Calculated properties

Calculations on GaBr2I (P63/mmc, #194) with HSE06 yield a theoretical band gap of 2.2 eV.

Calculations on In4AlP3Sb2 (Imm2, #44) with PBEsol yield a volume of 28 Å³/atom.

Calculations on C10H4Br2N4S4 (P21/c) (at 2 GPa) with LDA yield a volume of 13 Å³/atom. Measurements on C10H4Br2N4S4 (P21/c) at ambient pressure find a volume of 15.41 Å³/atom (296 K, diffraction).

With HSE06, we obtain for CoNi (P4/nmm, #129) (remark: doubtful: it includes the strain energy of another functional's geometry) a formation energy of 0.0 eV/atom.